{"compound": "Y₆As₂Sb₃Bi", "space_group": "#12", "system": "ε_biax = -0.5% in the (001) plane", "method": "PET-OMAD-S (machine-learned potential)", "energy relative to the unstrained cell [meV/atom]": 0.456, "mean in-plane stress, positive in tension [GPa]": -0.548}
{"compound": "TiSHCl", "space_group": "#160", "system": "ε_biax = +1.6% in the (0001) plane", "method": "HSE06+D3", "lattice constant a [Å]": 3.292, "lattice constant c [Å]": 19.17, "density [g/cm³]": 3.222, "mean distance to the nearest neighbour [Å]": 2.191, "shortest distance from Ti to its first shell of neighbours [Å]": 1.901, "longest distance from Ti to its first shell of neighbours [Å]": 1.901}
{"compound": "Mn₂CoPb", "space_group": "#216", "method": "rSCAN", "net magnetic moment [μB per atom]": 2.2}
{"compound": "Zn₇S₃Se₄", "space_group": "#44", "system": "ε_biax = +1% in the (001) plane", "method": "HSE", "calculated smallest direct gap [eV]": 2.583}
{"compound": "MoIr", "space_group": "#62", "method": "GGA-PBEsol", "volume [Å³ per atom]": 15, "lab value": "MoIr (Pmma): volume = 14.64 Å³/atom (diffraction)"}
{"compound": "Sn₃S₂Te₄", "space_group": "#156", "system": "+1.5% [112̄0] uniaxial strain", "method": "rev-vdW-DF2", "volume [Å³ per atom]": 29}
{"compound": "TiNi austenite", "method": "RPA@r2SCAN", "formation energy [eV per atom]": -0.3, "lab value": "formation enthalpy = -15.9 kcal/mol (CsCl type, 298 K)"}
{"compound": "V₂Ir₃Zn", "space_group": "#123", "system": "at the lattice parameters of V₂Au₃Zn", "method": "r²SCAN", "mean distance to the nearest neighbour [Å]": 2.689, "mean distance from the Ir site to its 12 nearest neighbours [Å]": 2.831}